Crystal  Space group  Method  Remark  Result  observed
Sn2Si7C  P1  SevenNet-l3i5 (machine-learned potential)  doubtful: it relaxed to a cell whose proportions differ from the given one's by over 8%  bulk modulus 72 GPa  -
Mg2SiO4  #55  SevenNet-0+D3(BJ) (machine-learned potential)  -  volume 8.8 Å³/atom  Mg2SiO4 (Pnma): volume 10.31 Å³/atom (77 K, diffraction)